Crystal  Symmetry  System  Functional  Remark  Result  experimental value
electron-impact fragmentation of SbHF gas into the cation SbH⁺ and the atomic anion F⁻  -  -  B2GP-PLYP-D3(BJ)//ωB97X-D3(BJ)  not checked against measurements  minimum energy thermochemically required for the reaction at 0 K 9.41 eV  -
HfAl  Cmcm, no. 63  aluminum vacancy defect (Vac_{Al})  r2SCAN + dilute-defect thermodynamics with r2SCAN vibrations  this method missed its lab check on diffusion in compounds  log10 of the equilibrium defect concentration per lattice site at 400 °C in the stoichiometric crystal -16.1; base-10 logarithm of the equilibrium number of defects per lattice site at 400 °C in off-stoichiometric material with 0.2 at.% excess aluminum -19.6; base-10 logarithm of the equilibrium number of defects per lattice site at 400 °C in off-stoichiometric material with 0.2 at.% excess hafnium -12.7  -
pristine Cu(111)  -  reaction Ru(EtCp)2 → C14H17Ru* + H* (by C-H scission; Ru(EtCp)2 = bis(ethylcyclopentadienyl)ruthenium) at a full inhibitor layer of butylamine (bound by BuNH2 → C4H10N* + ½ H2; 6.1 per nm²), less one molecule per cell,, 1.48 nm² cell, gas at 10 Pa  transition-state theory on optB88-vdW//r2SCAN+rVV10  not checked against measurements; an unconfirmed saddle; assumes that the H is carried off; with estimated vibrations  log10 of the net rate per site in s⁻¹ at 150 °C, ignoring competing reactions -16.5; log10 of the net rate per site in s⁻¹ at 250 °C, ignoring competing reactions -13.4; log10 of the net rate per site in s⁻¹ at 350 °C, ignoring competing reactions -11.3  -
HfSiO4  I41/amd  P on Si's site, charge -2, spin 1/2, about C1 symmetry, nucleus: O with 1 Si at 1.67 Å and 2 Hf at 2.10 to 2.12 Å, 2.72 Å from the atom with the most spin  PBEsol on HSE06 geometries  this charge is never the stable one  isotropic part of the ¹⁷O hyperfine tensor -16.9 MHz; axial component of the ¹⁷O hyperfine tensor, (A∥ − A_iso)/2 -1.92 MHz; eQV_zz/h at the ¹⁷O nucleus -2.12 MHz; N↑ − N↓ in the atom's Voronoi cell 0.014 electrons  -
reaction Ru(tmm)(CO)3* → Ru(CH2C(CH)CH2)(CO)3* + H* on Ru(0001)  -  tmm: trimethylenemethane  harmonic transition-state theory on RPBE//rev-vdW-DF2  -  log10(k_f/s⁻¹) at 200 °C 7.6; log10(k_f/s⁻¹) at 300 °C 8.5; log10(k_f/s⁻¹) at 400 °C 9.2; common logarithm of the reaction probability per molecule striking the surface from the gas at 300 °C -0.3  -
gas-phase dissociation GeMe3(O2CH) → GeMe3 + O2CH  -  -  B2GP-PLYP-D3(BJ)//ωB97X-D3(BJ)  not checked against measurements  BDE at 0 K 4.75 eV  -
CoSi2  Fm-3m, no. 225  fluorite-type structure, in uniaxial strain normal to (111), lateral lattice held  DFT (r2SCAN)  -  stiffness of the softest long-wavelength acoustic mode at a tensile strain of 18% 41.3 GPa; stiffness of the softest long-wavelength acoustic mode at a tensile strain of 24% 39.7 GPa  -
cubic In2O3  -  substitutional silver impurity at the indium site (Ag_{In}), on the 24d site with 6 O neighbours at a mean 2.19 Å  hybrid DFT (HSE06)  -  nearest-neighbour Ag–O distance, charge state -1 2.12 angstrom; silver displacement from the lattice site in the -1 charge state 0.12 angstrom  -
the gas-phase ion-pair formation e⁻ + Hf(CH2SiMe3)Cl3 → HfCl3⁻ + CH2SiMe3⁺ (rearranged) + e⁻  -  -  PBE0-D3(BJ)//ωB97X-D3(BJ)  not checked against measurements  minimum energy thermochemically required for the reaction at 0 K 8.69 eV  -
Ta(NH2)F2 adsorbed on N-terminated ε-TaN(10-11)  -  -  optB88-vdW//rev-vdW-DF2  the same calculation in rev-vdW-DF2 missed its lab check  E_f (vs. Ta(s), HF(g), NH3(g), H2(g)) -5.62 eV  -
InGaZnO4 quenched into the amorphous state at 270 K ps⁻¹  -  O atom (bonded to 2 Ga and 2 Zn at 1.89 to 2.15 Å), defect-free, quenched sample 7  HSE06 on r2SCAN geometries  such values missed their lab check; a learned potential made the glass  nuclear quadrupole coupling constant C_Q of ¹⁷O -2.57 MHz  -
RuAl  Pm-3m, no. 221  carbon trapped by the ruthenium vacancy, C next to 2 Al and 3 Ru  DFT (r2SCAN)  rough, from a coarse k-mesh  relaxation volume 7.5 Å^3  -
single Zn atom on free-standing monolayer 1H-MoSe2 with a single Mo vacancy  -  -  HSE06+rVV10 on r2SCAN+rVV10 geometries  the same calculation in r2SCAN+rVV10 missed its lab check  −ΔE_ads at the most stable site, relative to the free atom 3.50 eV; transition-state energy relative to the isolated atom, for passage through the sheet -3.50 eV; ΔE_min (ref. adatom on pristine sheet) -3.27 eV; transition-state energy of through-layer migration, adatom on the pristine layer as reference -3.27 eV  -
hydrogenated amorphous silicon (a-Si:H) containing 10% hydrogen (H12Si108 supercell)  -  one H2O molecule, at one cell's lowest site, centred 2.69 Å from the nearest atom of the undisturbed glass, closest contact H to H 1.89 Å  rev-vdW-DF2 on r2SCAN+rVV10 geometries  not checked against measurements; a learned potential made the glass; for the intact gas, which may also react with the glass  solution energy (relative to the free gas, negative if bound) -0.48 eV  -
O-adatom defect on free-standing monolayer PdS2 in the pentagonal phase  -  -  hybrid DFT (HSE06)  -  stable defect charge q (E_F = midgap) 0.00 e; sole stable charge state 0.00 e  -
Ca–Ge pair (neutral atoms, isolated)  -  lowest electronic state found, relative to the separate atoms  scalar-relativistic LDA  not checked against measurements  V(r = 1.1 Å) 66.91 eV; V(r = 1.2 Å) 43.43 eV; V(r = 1.3 Å) 28.20 eV; V(r = 1.4 Å) 18.33 eV; V(r = 1.5 Å) 11.89 eV; V(r = 1.6 Å) 7.641 eV  -
hexagonal GaN  -  gallium antisite on the nitrogen site (Ga_{N}), charge 0, spin 1, about C3v symmetry, nucleus: Ga with 4 Ga at 2.22 to 2.31 Å, part of the defect and with the most spin  hybrid DFT (HSE06)  the isotropic part lacks core polarization  ⁶⁹Ga principal hyperfine coupling constant (smallest in magnitude) -27.7 MHz; ⁶⁹Ga principal hyperfine coupling constant (second largest in magnitude) -27.7 MHz; largest-magnitude principal value of the ⁶⁹Ga hyperfine tensor -236 MHz  -
bare (100) face of TiN  -  Mo atom (bonded to 6 C) of intact adsorbed Mo(CO)6, coverage 0.86 per nm²  r2SCAN on r2SCAN+rVV10 geometries  -  Mo Bader charge (ground state) 1.38 e; Mo Bader charge (core-hole state, incl. hole charge) 1.05 e; adsorbate's uptake of Bader electrons in response to core ionisation (overstates the charge transfer) 0.81  -
gas-phase reaction TeH(tBu) → TeH + tBu  -  -  a collision-limit estimate on CCSD(T)//PBE0-D3(BJ)  not checked against measurements; spin-orbit coupling is treated only roughly  log₁₀ of the upper-bound high-pressure-limit rate coefficient in s⁻¹ at 200 °C -4.5; log₁₀ of the upper-bound high-pressure-limit rate coefficient in s⁻¹ at 300 °C -0.6; log₁₀ of the upper-bound high-pressure-limit rate coefficient in s⁻¹ at 400 °C 2.2  -
CuAl2  I4/mcm, no. 140  chlorine trapped by the copper vacancy, Cl next to 4 Al and 2 Cu, one Al atom moved from its own site to a site of Cu, including the vacancy's formation, Cl taken from Cl2 gas, removed Cu referred to the pure element  r2SCAN+rVV10 on rescaled r2SCAN geometries  not checked against measurements  solution energy E_sol excluding zero-point energy 1.54 eV; solution energy E_sol with r²SCAN ZPE 1.56 eV  -
aqueous conversion of [Hf(C2H3O2)(OH)(H2O)4]²⁺ (pentagonal bipyramidal, singlet, ligand bound by 2 carboxyl O) to [Hf(C2H3O2)(OH)(H2O)5]²⁺ (dodecahedral, singlet, ligand bound by 2 carboxyl O)  -  balanced by liquid water; ligand, in any protonation state: acetate  r2SCAN-D4/SMD//B3LYP-D4 with no outer waters  not checked against measurements  ΔG⦵ at 25 °C 6.1 kJ mol⁻¹  -
free-standing (100) slab of monoclinic (P21/c) ZrO2 with 8 cation layers  -  bare  r2SCAN+rVV10  not checked against measurements  ECoN in cation layer 1 from the surface (mean of both sides) 5.2; ECoN in cation layer 2 from the surface (mean of both sides) 6.7; ECoN in cation layer 3 from the surface (mean of both sides) 6.7; ECoN in cation layer 4 from the surface (mean of both sides) 6.7  -
Be-Ge co-doped wurtzite AlN with 8.33% Be and 8.33% Ge on the cation sites  -  stress-free, one quasi-random Al40Be4Ge4N48 cell  r2SCAN+rVV10  not checked against measurements  lattice parameter a 3.087 angstrom; unit-cell parameter c 4.951 angstrom  -
monoclinic HfO2  -  defect pair of hydrogen at an interstitial site and nitrogen at an interstitial site (H_{i}–N_{i}), net spin 1 μB at charge -1 and 0 μB at charge -2, in a metastable form at charge -2  DFT (r2SCAN)  one charge is never the lowest (negative U); the same atoms are lower as another defect; such values missed their lab check  energy released on relaxing charge state -1 from the equilibrium geometry of charge state -2 to its own 1.41 eV; Huang–Rhys factor S for relaxation in charge state -1 from the geometry of charge state -2 45; energy of the effective phonon mode at charge -1, 1D configuration coordinate for the -1/-2 transition 27 meV; energy released on relaxing charge state -2 from the equilibrium geometry of charge state -1 to its own 1.60 eV; Huang–Rhys factor S for relaxation in charge state -2 from the geometry of charge state -1 53; energy of the effective phonon mode at charge -2, 1D configuration coordinate for the -1/-2 transition 27 meV  -
Sr2SnO4  P42/ncm, no. 138  -  HSE06 on r2SCAN+rVV10 geometries  -  calculated band gap 4.7 eV  Sr2SnO4 (Cmce): optical gap = 4.6 eV (roughly, at an unstated temperature, by optical absorption)
aqueous cleavage of the Si-H bond of Si(SiH3)(CH3)(OH)-H (a cluster model of silicon with carbon) by HF  -  3 further explicit waters, etchant at 1 mol/L, associative path  DLPNO-CCSD(T)/CBS//B3LYP-D4 plus ωB97M-V/SMD solvation  this method missed its lab check; in ωB97M-V/SMD it lies below a neighboring minimum, so is no barrier from that side  ΔG‡(TS1) relative to separated reactants (Si–F formation + 2 H transfers, 25 °C) 84.1 kJ mol⁻¹  -
Mo((CH3)3CN)2(N(CH3)2)2 adsorbed on Mo(110) precovered with 11.4 Si per nm²  -  1.75 nm² cell  rev-vdW-DF2  the surface itself rearranges  minimum bond length from adsorbed-species molybdenum to surface silicon 2.43 angstrom; minimum bond length from adsorbed-species nitrogen to surface silicon 1.75 angstrom; length of the longest C-C bond within the adsorbed species 1.54 angstrom; maximum Mo–N bond distance in the adsorbate 2.53 angstrom; maximum C–N bond distance in the adsorbate 1.52 angstrom  -
amorphous indium gallium zinc oxide with an atomic ratio of In:Ga:Zn = 1:4:1  -  In atom (with a share of the trapped electrons; neighbours O at 2.13, 2.24 and 2.24 Å; nearest metal In at 2.82 Å; 2.6 Å from the defect) at interstitial H (charge -1; as a hydroxyl; nearest metals Ga at 2.4 Å, Ga at 2.5 Å, In at 2.6 Å, Ga at 2.7 Å and In at 2.9 Å)  DFT (r2SCAN)  a learned potential made the glass; metals trap two of the electrons, and in HSE06 such forms are almost never as stable as charge +1; includes a lasting rearrangement of the glass  s-electron gain inside the atomic sphere vs. the same atom with no defect 0.22  -
an adlayer of atomic I on Rh(111)  -  1.01 nm² cell  rev-vdW-DF2  -  work function at a coverage of 1.0 per nm² 5.07 eV; q_Bader per adsorbate (average, 1.0 nm⁻²) -0.01 e; work function at a coverage of 2.0 per nm² 4.80 eV; q_Bader per adsorbate (average, 2.0 nm⁻²) -0.03 e; work function at a coverage of 3.0 per nm² 4.59 eV; q_Bader per adsorbate (average, 3.0 nm⁻²) -0.04 e  -
Sn-for-Si substitution at the (112)[1-10] symmetric tilt grain boundary in MoSi2 with the C11b structure  -  one solute atom per 0.82 nm²  RPBE  not checked against measurements  free-surface minus interface segregation energy per solute atom (Rice-Wang, negative = embrittling), with the most stable site on either fracture surface -1.29 eV  -
gas-phase dissociative ionization e⁻ + Ru(acac) → Ru⁺ + acac + 2 e⁻  -  acac: acetylacetonato  ωB97M-V//ωB97X-D3(BJ)  not checked against measurements; a ground state's spin is unsure; an atom's spin-orbit lowering may be too small  minimum energy thermochemically required for the reaction at 0 K 10.35 eV  -
an isolated pair of neutral O and Pb atoms  -  lowest electronic state found, head-on collision, by centre-of-mass energy  scalar-relativistic PBE0  not checked against measurements  distance of closest approach at 300 eV 0.723 angstrom; distance of closest approach at 1000 eV 0.507 angstrom; distance of closest approach at 3000 eV 0.3407 angstrom  -